First-principles data

1. Cd5SeTe4 (space group Imm2), (100) surface, 9.1 Å film: HSE calculated minimum direct band gap 2.182 eV; vs measured: bulk Cd5SeTe4 (alloy, F-43m): band gap 1.43 eV (photoluminescence)
2. Sr2FeReO6 (100) surface (space group I4/m), slab thickness = 8.3 Å: GGA-PBEsol (remark: doubtful) magnetization M 0.30 μB per atom
3. Ag2In3 (110) surface (space group C2/m), slab thickness = 9.0 Å: HSE (remark: doubtful: it includes the strain energy of another functional's geometry) surface energy σ 0.47 J/m^2
4. Ti3InN (space group Pm-3m), C substituting for N, 1 in 8: r²SCAN calculated gap between the highest occupied and lowest unoccupied levels 0.000 eV